Calculated properties

W3MoO12 [P4/mmm, no. 123], under uniaxial strain of -3% in the [100] direction, other dimensions fixed by DFT (LDA) (remark: doubtful: the gap is so narrow that the bands may be crossed or inverted) => calculated energy band gap 0.0 eV
NiSbS [P213], +2.4% biaxial strain in the (001) plane, other dimensions held by DFT-PBE => calculated energy band gap 0.0 eV; vs measured: unstrained NiSbS (P213): band gap 0 eV (metallic, no gap)
rock-salt NaCl [Fm-3m] by HSE06@PBE => calculated energy band gap 6.3 eV; vs measured: band gap 9.0 eV
La2YLuO6 [P3m1, no. 156], P = 6 GPa by HSE06@PBE => calculated energy band gap 5.6 eV